First-principles data

PtRhCuAl3 (space group Pmm2) by r2SCAN → calculated density 7.571 g/cm3, average nearest-neighbor distance 2.466 angstrom, length of lattice vector a 3.994 angstrom, unit-cell edge length b 3.995 angstrom, length of lattice vector c 6.082 angstrom, mean distance between the rhodium site and the 10 closest atoms 2.758 angstrom
TiSiO4 (space group I4_1md) by r2SCAN → calculated density 4.266 g/cm3, average nearest-neighbor distance 1.787 angstrom, length of lattice vector a 6.180 angstrom, length of lattice vector c 5.705 angstrom, average distance between Ti and its 6 nearest neighbours 1.940 angstrom
MgZn3Ge4O12 (space group C2) by r2SCAN → maximum zone-centre vibrational frequency of the computational cell 836.9 cm^-1, ΔH_mix relative to MgGeO3 (C2/c) and ZnGeO3 (C2/c) -1.556 meV per atom
V2SiMoC4 (space group P3m1), under biaxial strain of -1.5% in the (0001) plane by r2SCAN (remark: without LO-TO splitting) → highest optical phonon frequency at Γ 774 cm^-1
KTe (space group Pbam) by PET-OMAD-S (machine-learned potential) → atomic volume 33.9 Å³/atom [lab value: KTe (P63/mmc): volume = 42.70 Å³/atom (diffraction)]
CrAu4 (space group C2/m), under biaxial strain of +1.5% in the (001) plane by HISS → theoretical band gap 0.00 eV
AlBP2 (space group P-4m2), uniaxially strained by -0.5% along [110] by PBEsol → strain energy Es 0.174 meV per atom, σ (uniaxial, tension positive) -0.620 GPa
Hf3S3SeTe2 (space group P31m), [11-20]–[0001] shear strain: +3.38% by r2SCAN+D3(BJ) → strain energy Es 0.790 meV per atom, shear stress component 0.274 GPa
YScP (space group I4/mmm) by PBEsol → density of states N(E) averaged over approximately EF ± 0.4 eV 1.133 states/eV per atom
Ba2SrAs2 (space group P-3m1) by AM05 → atomic volume 35.9 Å³/atom
NaIn2GaCl4 (space group P2/m) by r2SCAN → direction-averaged hole mass mh (harmonic mean) 0.350 m_e
NaCu3Se2 (space group P-3m1) by r2SCAN → atomic volume 22.5 Å³/atom
InS (space group R-3m), under biaxial strain of -1% in the (0001) plane by PBEsol on HSE06 bands with spin–orbit coupling → isotropically averaged electron mobility μe at room temperature 561.4 cm²/(V s), mean μe in the strained plane at room temperature 501.3 cm²/(V s), out-of-plane electron mobility at room temperature under in-plane strain 681.6 cm²/(V s), directionally averaged hole mobility at room temperature 63.75 cm²/(V s), mean mobility of holes parallel to the strained plane at room temperature 17.52 cm²/(V s), mobility of holes along the normal to the strained plane at room temperature 156.2 cm²/(V s) [lab value: unstrained InS (orthorhombic, Pnnm): electron mobility = 50 cm²/(V s)]
Y2RuFeZn (space group Imm2) by r2SCAN+rVV10 → magnetic moment per atom 0.43 μB/atom
LiScNiPb (space group F-43m) by PBEsol (remark: doubtful) → CBM effective mass 1.15 m_e
Cs2RuZnC6N6 (space group Fm-3m) by r2SCAN → atomic volume 18.6 Å³/atom
BeCu2 (space group I4/mmm) by HSE06 → theoretical band gap 0.00 eV
TaVSi2 (space group P2/m) by PBEsol → formation energy -0.33 eV/atom
GaBAsSb (space group Cc) by LDA (remark: doubtful: the gap is so narrow that the bands may be inverted) → direction-averaged hole mass mh (harmonic mean) 0.133 m_e
Ruddlesden–Popper Sr4Ti3O10 by AM05 → theoretical band gap 1.80 eV [lab value: Sr4Ti3O10 (I4/mmm): band gap = 3.39 eV (film, 49.3 nm, in the basal plane, ellipsometry and reflectivity)]
Lu10CuAu (space group I4/mmm), uniaxially strained by +1.2% along [001] by r2SCAN → density of states N(E) averaged over approximately EF ± 0.4 eV 1.196 states/eV per atom, strain energy Es 0.903 meV per atom, σ (uniaxial, tension positive) 0.830 GPa
InGaB4N6 (space group Cm) by HSEsol+SOC → theoretical band gap 1.77 eV
Sr3SeTe2 (space group P-3m1) by MACE-MPA-0 (machine-learned potential) → lowest optical phonon frequency at Γ (imaginary shown as negative) 61.79 cm^-1
BaSe3 (space group P4/mbm) by PET-OMat-S+D3(BJ) (machine-learned potential) → G_Hill 22.82 GPa, Young's modulus (Voigt–Reuss–Hill average) 58.56 GPa, total energy with respect to the P-421m structure 47.00 meV per atom, Poisson's ratio (Voigt–Reuss–Hill average) 0.283, polycrystalline longitudinal sound velocity 3.609 km/s, S-wave velocity of the polycrystalline material 1.986 km/s
Ca3La2 (space group R-3m) by r2SCAN → atomic volume 40.9 Å³/atom
Mg2HgZn3Se6 (space group P3m1), lattice fixed to that of Mg2HgZn3S6 by HSE06 → theoretical band gap 1.84 eV
Ga7P5Sb2 (space group R3m) by r2SCAN → calculated density 4.662 g/cm3, average nearest-neighbor distance 2.394 angstrom, length of lattice vector a 3.991 angstrom, length of lattice vector c 68.66 angstrom, mean distance between the gallium site and the 4 closest atoms 2.450 angstrom
LiCa4Al3N6 (space group Im-3m) by SevenNet-0 (machine-learned potential) → formation energy -0.42 eV/atom
ZrTiSi2O8 (space group Immm) by r2SCAN → lowest optical phonon frequency at Γ (imaginary shown as negative) 54.90 cm^-1, direction-averaged lattice contribution to the thermal conductivity at room temperature 7.733 W/mK, average lattice thermal conductivity of the isotopically pure crystal at room temperature 7.780 W/mK
BiSbO3 (space group Pna21) by r2SCAN → theoretical band gap 2.86 eV
Gd3PdRh5In3 (space group Imm2) by PET-OMat-S (machine-learned potential) (remark: doubtful: the cell is unstable against strain in DFT) → K0 117 GPa
PbHg4Se4Te (space group I-4m2), on the lattice of CdHg4Se4Te by GW (G₀W₀@HSE06) → theoretical minimum direct band gap 0.569 eV